First-principles data

BaSe3 (space group Pc) | PBE0 | calculated widest DOS gap near the Fermi level E_F: 2.099 eV | calculated energy gap between occupied and unoccupied states: 2.099 eV; vs observed: BaSe3 (P-421m): band gap 1.6 eV (powder, optical absorption edge)